Computed values

PET-OMat-S+D3(BJ) (machine-learned potential) run on AgHg2AlTe4 (space group I-42m) finished: arithmetic mean of the Voigt and Reuss shear moduli = 13.88 GPa, modulus of elasticity (Hill average) = 37.60 GPa, elastic modulus C11 = 55.04 GPa, elastic modulus C12 = 37.77 GPa, elastic modulus C13 = 38.20 GPa, elastic modulus C33 = 50.74 GPa
DFT (PBEsol) run on monoclinic CaPb₄Se₂S₃ (space group C2/m) finished: arithmetic mean of the Voigt and Reuss shear moduli = 30.91 GPa, modulus of elasticity (Hill average) = 78.55 GPa, highest Γ-point phonon frequency of the simulation cell = 206.6 cm⁻¹, ΔE_mix vs. I4/m CaPb₄S₅ and I4/m CaPb₄Se₅ = 7.435 meV/atom, VRH Poisson's ratio = 0.271, aggregate compressional wave velocity V_P = 3.720 km/s
PET-MAD-S 1.6 (machine-learned potential) run on cubic cesium hexafluorotantalate (space group Fm3̄m) finished: arithmetic mean of the Voigt and Reuss shear moduli = 8.41 GPa, modulus of elasticity (Hill average) = 20.97 GPa, elastic modulus C11 = 40.12 GPa, elastic modulus C12 = 0.67 GPa, elastic modulus C44 = 4.34 GPa, VRH Poisson's ratio = 0.247
DFT (PBEsol) run on C40 chromium disilicide finished: arithmetic mean of the Voigt and Reuss shear moduli = 167.1 GPa, modulus of elasticity (Hill average) = 396.7 GPa, elastic modulus C11 = 434.3 GPa, elastic modulus C12 = 73.73 GPa, elastic modulus C13 = 111.7 GPa [experiment: shear modulus = 147 GPa, Young's modulus = 354.6 GPa (single crystal), C11 = 372.2 GPa (single crystal), C12 = 45.3 GPa (single crystal), C13 = 82.6 GPa (single crystal)]
MACE-MPA-0 (machine-learned potential) run on orthorhombic Mg₂Cu₂Al (space group Immm) finished: arithmetic mean of the Voigt and Reuss shear moduli = 33.36 GPa, modulus of elasticity (Hill average) = 86.24 GPa, VRH Poisson's ratio = 0.292, aggregate compressional wave velocity V_P = 5.329 km/s, isotropic aggregate V_S = 2.886 km/s, Debye temperature Θ_D from the average sound velocity = 374.4 K
MACE-MPA-0 (machine-learned potential) run on orthorhombic La₂CaNi₂ (space group Cmmm) finished: arithmetic mean of the Voigt and Reuss shear moduli = 14.79 GPa, modulus of elasticity (Hill average) = 39.19 GPa, VRH Poisson's ratio = 0.325, aggregate compressional wave velocity V_P = 3.240 km/s, isotropic aggregate V_S = 1.651 km/s, Debye temperature Θ_D from the average sound velocity = 184.4 K
DFT (PBEsol) run on monoclinic Zn₃NCl₂I (space group Pm) finished: arithmetic mean of the Voigt and Reuss shear moduli = 14.22 GPa, modulus of elasticity (Hill average) = 36.23 GPa, VRH Poisson's ratio = 0.274, aggregate compressional wave velocity V_P = 3.170 km/s, isotropic aggregate V_S = 1.769 km/s
PET-OMAD-S (machine-learned potential) run on cubic BaCaAuBi (space group F4̄3m) finished: arithmetic mean of the Voigt and Reuss shear moduli = 9.79 GPa, modulus of elasticity (Hill average) = 27.10 GPa, elastic modulus C11 = 74.30 GPa, elastic modulus C12 = 21.37 GPa, elastic modulus C44 = 4.27 GPa, VRH Poisson's ratio = 0.384
DFT (PBEsol) run on tetragonal Ca₂MgNAs (space group P4/mmm) finished: arithmetic mean of the Voigt and Reuss shear moduli = 60.09 GPa, modulus of elasticity (Hill average) = 141.2 GPa, elastic modulus C11 = 157.9 GPa, elastic modulus C12 = 17.69 GPa, elastic modulus C13 = 34.59 GPa, elastic modulus C33 = 164.5 GPa
MACE-MPA-0 (machine-learned potential) run on hexagonal ScMoSnN (space group P6₃mc) finished: arithmetic mean of the Voigt and Reuss shear moduli = 57.62 GPa, modulus of elasticity (Hill average) = 149.2 GPa, elastic modulus C11 = 182.7 GPa, elastic modulus C12 = 81.54 GPa, elastic modulus C13 = 85.88 GPa, elastic modulus C33 = 228.2 GPa
PET-MAD-S 1.6+D3(BJ) (machine-learned potential) run on monoclinic La₂YF₃Br₆ (space group C2/m) (remark: doubtful: it relaxed to a cell whose proportions differ from the given one's by over 8%) finished: arithmetic mean of the Voigt and Reuss shear moduli = 12.37 GPa, modulus of elasticity (Hill average) = 30.96 GPa, highest Γ-point phonon frequency of the simulation cell = 462.1 cm⁻¹, VRH Poisson's ratio = 0.251
MACE-MPA-0 (machine-learned potential) run on monoclinic NiV₂Te₄ (space group C2/m) finished: arithmetic mean of the Voigt and Reuss shear moduli = 28.33 GPa, modulus of elasticity (Hill average) = 72.64 GPa, VRH Poisson's ratio = 0.282, aggregate compressional wave velocity V_P = 3.614 km/s, isotropic aggregate V_S = 1.991 km/s, Debye temperature Θ_D from the average sound velocity = 234.8 K
PET-OMat-S (machine-learned potential) run on rhombohedral Sc₂InYN₄ (space group R3m) finished: arithmetic mean of the Voigt and Reuss shear moduli = 105.0 GPa, modulus of elasticity (Hill average) = 262.0 GPa, elastic modulus C11 = 339.4 GPa, elastic modulus C12 = 104.4 GPa, elastic modulus C13 = 84.48 GPa, elastic modulus C33 = 333.6 GPa
PET-OMat-S (machine-learned potential) run on Mn2GaBi3 (space group P-4m2) finished: arithmetic mean of the Voigt and Reuss shear moduli = 7.75 GPa, modulus of elasticity (Hill average) = 22.28 GPa, elastic modulus C11 = 63.13 GPa, elastic modulus C12 = 61.28 GPa, elastic modulus C13 = 44.79 GPa, elastic modulus C33 = 113.1 GPa
DFT (PBEsol) run on alpha-mercury sulfide finished: arithmetic mean of the Voigt and Reuss shear moduli = 14.10 GPa, modulus of elasticity (Hill average) = 35.01 GPa, elastic modulus C11 = 38.04 GPa, elastic modulus C12 = 8.68 GPa, elastic modulus C13 = 15.83 GPa, elastic modulus C33 = 51.35 GPa [experiment: C11 = 35 GPa (α (cinnabar)), C12 = 7.02 GPa (cinnabar, single crystal), C13 = 8.66 GPa (α (cinnabar), single crystal, constant electric field), C33 = 50.92 GPa (cinnabar, single crystal)]
MACE-MPA-0 (machine-learned potential) run on orthorhombic Zr₆Mn₂FeRh₃ (space group Cmmm) finished: arithmetic mean of the Voigt and Reuss shear moduli = 51.44 GPa, modulus of elasticity (Hill average) = 137.3 GPa, highest Γ-point phonon frequency of the simulation cell = 215.4 cm⁻¹, ΔE_mix vs. P4/mmm Zr₂MnRh and P4/mmm Zr₂FeRh = -2.839 meV/atom, VRH Poisson's ratio = 0.335, aggregate compressional wave velocity V_P = 4.980 km/s